With rVV10, we obtain for an atomically thin sheet of monoclinic Sn<sub>3</sub>Ge<sub>2</sub>S<sub>5</sub>Se<sub>5</sub> (Cm, monoclinic) (2-layer slab) a computed bandgap of 0.19 eV.
Calculations on HfTiV3Mo2 (C2/m) with HSE12s yield a computed bandgap of 0.00 eV.
With HSE06, we obtain for the (101) surface of Ti2WSi2 (P4/mbm) (10.6 Å film) a computed bandgap of 0.00 eV.
Calculations on orthorhombic ZrTi<sub>2</sub>WN<sub>2</sub> (Amm2, orthorhombic) with LDA yield a computed bandgap of 0.00 eV.
Calculations on trigonal Pt<sub>3</sub>Pd<sub>2</sub>Zn<sub>4</sub> (P-3m1, trigonal) with HISS yield a computed bandgap of 0.00 eV.
With HSE06, we obtain for tetragonal Cd<sub>2</sub>HgS<sub>2</sub>Te(1 0 0) surface (I-4m2, tetragonal) (4.3 Å thick film) a computed bandgap of 1.98 eV.
With HSE06, we obtain for the (11-20) facet of KNaCd2Sb2 (P-3m1, no. 164) (d_slab = 4.8 Å) a computed bandgap of 1.36 eV.
Calculations on tetragonal V<sub>8</sub>Au(1 1 0) surface (I4/mmm, tetragonal) (6.3 Å thick film) with HSE06 yield a computed bandgap of 0.00 eV.
With HSE06, we obtain for hexagonal VMoSi(10-10) surface (P-62m, hexagonal) (11.5 Å thick film) a computed bandgap of 0.00 eV.
With PBEsol, we obtain for InAl2PSb2 (Cm) a computed bandgap of 0.00 eV.
With r2SCAN, we obtain for tetragonal ScCuOS(1 0 0) surface (P4/nmm, tetragonal) (14.4 Å thick film) (remark: doubtful: the cells may differ in a second way, such as a distortion that only some of them made, so their differences needn't come from the stated change) a computed bandgap of 1.87 eV.
Calculations on tetragonal GdPtSi(1 1 0) surface (I4<sub>1</sub>md, tetragonal) (5.8 Å thick film) with HISS yield a computed bandgap of 0.00 eV.
With r2SCAN+D3(BJ)-ATM, we obtain for orthorhombic MgZrN<sub>2</sub> (Pnma, orthorhombic) a computed bandgap of 1.78 eV.
With HISS, we obtain for orthorhombic MgLaNO(1 0 0) surface (Pca2<sub>1</sub>, orthorhombic) (8.5 Å thick film) a computed bandgap of 3.00 eV.
With HSEsol, we obtain for TaWC2 (P-6m2) a computed bandgap of 0.00 eV.
Calculations on CdZnSe2 (Pmn21) with optPBE-vdW yield a computed bandgap of 0.61 eV. In experiments on CdZnSe2 (alloy, F-43m), the band gap is 2.1 eV (experimental value quoted from Adachi's 2009 compilation).
Calculations on hexagonal Co<sub>3</sub>Pd (P6<sub>3</sub>/mmc, hexagonal) with HSE06 yield a computed bandgap of 0.00 eV.
Calculations on tetragonal VCr<sub>8</sub>(1 0 0) surface (I4/mmm, tetragonal) (8.5 Å thick film) with HSE06 yield a computed bandgap of 0.00 eV.
Calculations on monoclinic CaMg<sub>5</sub>Sn<sub>6</sub>(0 1 0) surface (C2/m, monoclinic) (14.3 Å thick film) with HSE06 yield a computed bandgap of 0.00 eV.
Calculations on the (010) surface of Pd2Au3Sn2 (C2/m) (8.7 Å film) with HSE06 yield a computed bandgap of 0.00 eV.
Calculations on bcc Ag with r2SCAN yield a computed bandgap of 0.00 eV. As measured, Ag (Fm-3m) has a band gap of 0 eV (a metal, no gap).
With HSE06, we obtain for the (0001) surface of Ta3Te4 (P63/m) (8.9 Å film) a computed bandgap of 0.00 eV.
With HSE06, we obtain for a thin (010)-oriented layer of Co<sub>2</sub>Ni<sub>3</sub>As<sub>2</sub> (slab thickness of about 11 Å, indexed in the ordered cell, Co atoms nearest the surface replaced with Mn) a computed bandgap of 0.00 eV.
With PBEsol, we obtain for monoclinic La<sub>2</sub>PdGe<sub>2</sub>(0 1 0) surface (C2/m, monoclinic) (6.6 Å thick film) a computed bandgap of 0.00 eV.
With HSE06, we obtain for tetragonal Mo<sub>4</sub>Cr(1 1 0) surface (I4/m, tetragonal) (14.6 Å thick film) a computed bandgap of 0.00 eV.
With HSE06, we obtain for CaAuAs (P63mc) (remark: doubtful: the k-points may have missed a band edge, or a crossing of bands) a computed bandgap of 0.17 eV.
With PBEsol, we obtain for orthorhombic Sr<sub>3</sub>AsSb(1 0 0) surface (Pmmn, orthorhombic) (4.7 Å thick film) (remark: doubtful: the gap is so narrow that the bands may be crossed or inverted) a computed bandgap of 0.14 eV.
Calculations on orthorhombic NbCuSn(0 1 0) surface (Pnma, orthorhombic) (5.8 Å thick film) with HSE06 yield a computed bandgap of 0.00 eV.
With r2SCAN, we obtain for the (11-20) surface of Ca4S3 (R-3m) (9.9 Å film) a computed bandgap of 0.00 eV.
With r2SCAN+SOC, we obtain for tetragonal LaRuIrB<sub>2</sub>(1 0 0) surface (I-4m2, tetragonal) (7.8 Å thick film) a computed bandgap of 0.00 eV.
With r2SCAN+rVV10, we obtain for orthorhombic Ni<sub>10</sub>Al<sub>2</sub>SeS<sub>3</sub> (Amm2, orthorhombic) a computed bandgap of 0.00 eV.
Calculations on orthorhombic Ti<sub>2</sub>MoGe<sub>6</sub>(0 0 1) surface (C222, orthorhombic) (13.4 Å thick film) with r2SCAN yield a computed bandgap of 0.00 eV.